BaAl2SnO6 (space group R32), at 1.5 GPa / MACE-MPA-0 (machine-learned potential) / volume 12 Å³ per atom
PtNi7Si4 (space group Pmm2) / SevenNet-0 (machine-learned potential) / lowest optical phonon at the zone centre (negative if imaginary) -62.78 cm⁻¹
TiMoC2 (space group R-3m) / r2SCAN / density of states within about 0.2 eV of the Fermi level 0.319 states/eV per atom / mean Fermi velocity 5.378 10⁵ m/s
beta-tin elemental silicon (space group I4_1/amd), +4.5% uniaxial strain along [110] / PBE / volume 16 Å³ per atom; vs lab value: unstrained Si (Fd-3m): volume 20.02 Å³/atom (298 K, diffraction)
spinel cadmium thiochromite (space group Fd-3m), +1.5% biaxial strain in the (001) plane / PBE / magnetic moment 0.9 μB per atom; vs lab value: CdCr2S4 (spinel, Fd-3m): saturation moment per atom 0.793 μB (single crystal, 4.2 K, vapor transport grown)
CuGaSeTe (space group I212121) / LDA / formation energy -0.3 eV per atom
CoBN2 (space group P-6m2) / WC (remark: doubtful: it includes the strain energy of another functional's geometry) / formation energy 0.1 eV per atom
marcasite-type osmium diphosphide / CHGNet 0.3.0+D3(BJ) (machine-learned potential) / volume 14 Å³ per atom; vs lab value: volume 14.45 Å³/atom (120 K, diffraction)
Hg2SSe (space group Cm), on the lattice of Cd2SSe / WC / calculated band gap 0.0 eV
Ba2NbPbO6 (space group P4/mmm) / MACE-MPA-0 (machine-learned potential) / elastic constant C44 42.16 GPa
Ti4VCN4 (space group R3m) / r2SCAN (remark: doubtful: it includes the strain energy of another functional's geometry) / formation energy -1.7 eV per atom
ScV2N2Br (space group P-6m2), +1.5% uniaxial strain along [1-100] / PW91 / density of states within about 0.2 eV of the Fermi level 0.778 states/eV per atom / energy relative to the unstrained cell 1.974 meV/atom / uniaxial stress, positive in tension 3.489 GPa
Co2FeSi (space group Fm-3m) / MACE-MPA-0 (machine-learned potential) / shear modulus (Hill average) 82.98 GPa / Young's modulus (Hill average) 222.5 GPa / elastic constant C11 276.4 GPa / elastic constant C12 210.9 GPa / elastic constant C44 151.7 GPa / Poisson's ratio (Hill average) 0.341
InBNP (space group P-6m2) / rVV10 / calculated band gap 0.5 eV
CSi5 (space group P3m1) / r2SCAN / density 2.520 g/cm³ / mean distance to the nearest neighbour 2.129 Å / lattice constant a 3.597 Å / lattice constant c 8.967 Å / mean distance from the C site to its 4 nearest neighbours 2.092 Å
ZnHfSi2O7 (space group C2) / LDA / electron effective mass 0.51 electron masses